C9H9BrO3 (P21): calculated and measured properties

Volume
- calculated, r²SCAN+rVV10: 10.16 Å³/atom
- experiment: 11.11 Å³/atom (298 K, diffraction)